Computed values

* monoclinic Sn3Ag6Au2Cu (space group C2/m): PET-OMAD-S (machine-learned potential) volume 18 Å³ per atom
* gamma-copper(I) bromide: r2SCAN meta-GGA volume 23 Å³ per atom [measured: volume 23.09 Å³/atom (diffraction)]
* monoclinic C2HgN2S2 (space group C2/m), at 2 GPa: DFT-LDA volume 16 Å³ per atom [measured: C2HgN2S2 (C2/m) at ambient pressure: volume 20.12 Å³/atom (diffraction)]
* CuAu-type CuInTe2: HSE06 hybrid DFT volume 31 Å³ per atom [measured: CuInTe2 (I-42d): volume 29.33 Å³/atom (diffraction)]
* tetragonal SnCuPdAg (space group I-4m2): HSEsol volume 16 Å³ per atom
* tetragonal beryllium telluride (space group P4_2/mnm): r²SCAN+D3(BJ) volume 23 Å³ per atom
* rhombohedral Cd4ZnS2Se3 (space group R3m): Stillinger-Weber (force field) volume 25 Å³ per atom
* orthorhombic HfNa2K2Te4 (space group C222): HISS volume 43 Å³ per atom
* tetragonal BiLuYO2 (space group I4mm): r2SCAN meta-GGA volume 20 Å³ per atom
* Zr2Mo (space group Fmmm): HSE06 hybrid DFT volume 21 Å³ per atom
* orthorhombic RhCoW2 (space group Pmm2): DFT (PBEsol) volume 14 Å³ per atom
* ReIr5 (space group Cmmm), +1.5% biaxial strain in the (001) plane: r²SCAN+SOC volume 15 Å³ per atom
* orthorhombic Pd5Mg (space group Cmmm), at 1.5 GPa: EAM (force field) volume 15 Å³ per atom
* rhombohedral tungsten diboride (space group R-3m): mBEEF volume 9 Å³ per atom [measured: WB2 (P6/mmm): volume 8.03 Å³/atom (diffraction)]
* 3R-WSe2 (space group R3m), +0.5% biaxial strain in the (0001) plane: rev-vdW-DF2 volume 21 Å³ per atom [measured: unstrained WSe2 (P63/mmc): volume 20.15 Å³/atom (diffraction)]
* rhombohedral AlScY2N4 (space group R3m): PET-OMAD-S (machine-learned potential) volume 12 Å³ per atom